{"compound": "Pb3MgSnS5", "space_group": "I4mm", "method": "PET-MAD-S 1.6 (machine-learned potential)", "volume [Å³/atom]": 25.2}
{"compound": "rock-salt RbH", "system": "under biaxial strain of -3% in the (001) plane", "method": "DFT (PBEsol)", "volume [Å³/atom]": 24.5, "measured": "unstrained RbH (Fm-3m): volume 27.35 Å³/atom (298 K, diffraction)"}
{"compound": "2H-SnS2", "method": "DFT (r2SCAN)", "theoretical smallest direct gap [eV]": 2.248, "measured": "smallest direct gap 2.88 eV (CdI2 type, single crystal, forbidden direct transitions, optical absorption)"}
{"compound": "Cd2ZnCl6", "system": "two-dimensional structure, strained +2.4% along both in-plane axes", "method": "WC", "lowest optical phonon at the zone centre (negative if imaginary) [cm⁻¹]": 45.72}
{"compound": "MgZnSe2", "space_group": "P63mc", "system": "+3.6% biaxial strain in the (0001) plane, other dimensions held", "method": "DFT (PBE)", "energy relative to the unstrained cell [meV/atom]": 21.45, "mean in-plane stress, positive in tension [GPa]": 3.574}
{"compound": "Zn3SeTe2", "space_group": "P-3m1", "method": "MACE-MPA-0 (machine-learned potential)", "elastic constant C44 [GPa]": 26.71}
{"compound": "GeInSbTe4", "system": "sheet", "method": "hybrid DFT (HSE06)", "remark": "doubtful", "electron affinity [eV]": 4.84}
{"compound": "Zn3STe2", "space_group": "C222", "system": "under biaxial strain of +1.2% in the (001) plane", "method": "Stillinger-Weber (force field)", "energy relative to the unstrained cell [meV/atom]": 2.246, "mean in-plane stress, positive in tension [GPa]": 1.151}
{"compound": "GeTe3S", "space_group": "Cm", "method": "DFT-LDA", "volume [Å³/atom]": 27.5}
{"compound": "PbAl2B2O7", "space_group": "R32", "method": "DFT (r2SCAN)", "volume [Å³/atom]": 14.2}
{"compound": "Sc2TaNbAg4", "space_group": "Pmm2", "method": "DFT (PBE)", "remark": "doubtful: it includes the strain energy of another functional's geometry", "energy of formation [eV/atom]": 0.15}
{"compound": "PbTe", "space_group": "P63/mmc", "method": "DFT (r2SCAN)", "volume [Å³/atom]": 43.1, "measured": "PbTe (Fm-3m): volume 33.60 Å³/atom (diffraction)"}
{"compound": "Rb3CrF6", "space_group": "I4/mmm", "method": "DFT (PBEsol)", "volume [Å³/atom]": 19.1}
{"compound": "CaF2", "space_group": "Fm-3m", "method": "PET-OMAD-S (machine-learned potential)", "lowest optical phonon at the zone centre (negative if imaginary) [cm⁻¹]": 250.1}
{"compound": "AgSn", "space_group": "P4/mmm", "method": "DFT (PBEsol)", "density [g/cm³]": 9.031, "mean distance to the nearest neighbour [Å]": 3.060, "lattice constant a [Å]": 3.151, "lattice constant c [Å]": 4.195, "mean distance from the Sn site to its 12 nearest neighbours [Å]": 3.091}
{"compound": "CrI2", "system": "sheet", "method": "DFT (PBE)", "remark": "doubtful", "hole mass (harmonic mean over directions) [m_e]": 0.705}
{"compound": "Sc2InAlN4", "space_group": "P2/m", "method": "DFT (PBEsol)", "elastic Debye temperature [K]": 724.5}
{"compound": "Ge3Si3N8", "space_group": "Cc", "system": "+3% shear strain between [010] and [001]", "method": "DFT (r2SCAN)", "theoretical band gap [eV]": 3.92}
{"compound": "MnRhIn2", "space_group": "Fm-3m", "system": "at 3 GPa", "method": "TPSS", "net moment [μB/atom]": 1.00}
{"compound": "NaIn", "space_group": "Fd-3m", "method": "PET-OMat-S (machine-learned potential)", "energy of formation [eV/atom]": -0.14}
{"compound": "PbSnO3", "space_group": "Amm2", "system": "-3% strain applied along the [001] axis", "method": "GW (G0W0 from PBEsol)", "theoretical band gap [eV]": 2.25, "measured": "unstrained PbSnO3 (Fd-3m): band gap 2.8 eV (powder, UV-vis diffuse reflectance)"}
{"compound": "NaFeO2", "space_group": "C2/m", "system": "under biaxial strain of +1% in the (001) plane", "method": "DFT (PBEsol)", "lattice constant a [Å]": 5.383, "lattice constant c [Å]": 5.568, "density [g/cm³]": 4.366, "strain normal to the (001) plane [%]": -0.605, "measured": "unstrained NaFeO2 (phase not stated): density 4.05 g/cm³"}
{"compound": "2H-CuGaO2", "method": "DFT (r2SCAN)", "elastic constant C33 [GPa]": 516.2, "elastic constant C44 [GPa]": 32.55, "Poisson's ratio (Hill average)": 0.331, "longitudinal speed of sound in a polycrystal [km/s]": 6.465, "transverse speed of sound in a polycrystal [km/s]": 3.248, "elastic Debye temperature [K]": 489.3}
{"compound": "HfTi2N3", "space_group": "C2/m", "system": "chemically ordered, Immm", "method": "RPBE", "density of states within about 0.4 eV of the Fermi level [states/eV per atom]": 0.429}